Within DFT (r2SCAN), Al3P2As (space group I-4m2) (+2% biaxial strain in the (001) plane) is found to have a lattice constant a of 3.996 Å, a lattice constant c of 16.28 Å, a density of 2.783 g/cm³, a mean distance to the nearest neighbour of 2.406 Å, a shortest distance from As to its first shell of neighbours of 2.452 Å and a longest distance from As to its first shell of neighbours of 2.452 Å. Within DFT-PBEsol, RbCeS2 (space group R-3m) is found to have a lattice constant a of 4.170 Å, a lattice constant c of 22.68 Å, a density of 4.226 g/cm³, a mean distance to the nearest neighbour of 2.954 Å and a mean distance from Rb to its 6 nearest neighbours of 3.322 Å. When RbCeS2 (R-3m) is measured, a = 4.249, c = 22.851 Å. AuRhO2 (space group P63/mmc) was studied in DFT (r2SCAN), where its lattice constant a equals 3.096 Å, its lattice constant c equals 12.24 Å, its density equals 10.85 g/cm³ and its mean distance to the nearest neighbour equals 2.051 Å. NbGeAs (space group P4/nmm) was studied in DFT (r2SCAN), where its lattice constant a equals 3.586 Å, its lattice constant c equals 7.947 Å, its density equals 7.815 g/cm³ and its mean distance to the nearest neighbour equals 2.668 Å. AlB2N3 (space group Cm) (+2% biaxial strain in the (001) plane) was studied in r2SCAN+rVV10, where its lattice constant a equals 5.842 Å, its lattice constant b equals 2.682 Å, its lattice constant c equals 6.977 Å, its density equals 2.823 g/cm³, its mean distance to the nearest neighbour equals 1.539 Å and its shortest distance from B to its first shell of neighbours equals 1.474 Å. Within r2SCAN+D3(BJ), YFBr2 (space group Immm) is found to have a lattice constant a of 4.109 Å, a lattice constant b of 4.311 Å, a lattice constant c of 12.89 Å, a density of 3.894 g/cm³, a mean distance to the nearest neighbour of 2.482 Å and a mean distance from Y to its 2 nearest neighbours of 2.156 Å. arsenopyrite-type iridium dinitride (-0.75% uniaxial strain along [100]) was studied in hybrid DFT (HSE06), where its lattice constant a equals 4.765 Å, its lattice constant b equals 4.876 Å, its lattice constant c equals 4.844 Å, its density equals 13.64 g/cm³, its mean distance to the nearest neighbour equals 1.616 Å and its shortest distance from N to its first shell of neighbours equals 1.414 Å. Within DFT (r2SCAN), CdZnSeTe (space group Pmm2) (+3% biaxial strain in the (001) plane) is found to have a lattice constant a of 4.418 Å, a lattice constant b of 4.475 Å, a lattice constant c of 5.911 Å, a density of 5.461 g/cm³, a mean distance to the nearest neighbour of 2.606 Å and a shortest distance from Cd to its first shell of neighbours of 2.683 Å. SnGe3S2Se2 (space group R3m) (at 3 GPa) was studied in DFT-PBEsol, where its lattice constant a equals 3.856 Å, its lattice constant c equals 38.33 Å, its density equals 5.638 g/cm³, its mean distance to the nearest neighbour equals 2.668 Å, its shortest distance from Sn to its first shell of neighbours equals 2.735 Å and its longest distance from Sn to its first shell of neighbours equals 2.735 Å. Within DFT (r2SCAN), Pt2Ag (space group P-3m1) is found to have a lattice constant a of 2.773 Å, a lattice constant c of 7.099 Å, a density of 17.50 g/cm³ and a mean distance to the nearest neighbour of 2.773 Å. SrGaB2O6 (space group R-3) (-1% biaxial strain in the (0001) plane) was studied in DFT (r2SCAN), where its lattice constant a equals 4.808 Å, its lattice constant c equals 16.87 Å, its density equals 4.056 g/cm³, its mean distance to the nearest neighbour equals 1.541 Å, its shortest distance from Ga to its first shell of neighbours equals 1.969 Å and its longest distance from Ga to its first shell of neighbours equals 1.969 Å. Within DFT (r2SCAN), AgF (space group P63/mmc) is found to have a lattice constant a of 3.155 Å, a lattice constant c of 6.576 Å, a density of 7.434 g/cm³ and a mean distance to the nearest neighbour of 2.454 Å. Experiment gives AgF (Fm-3m) a density of 7.076 g/cm³ (293 K).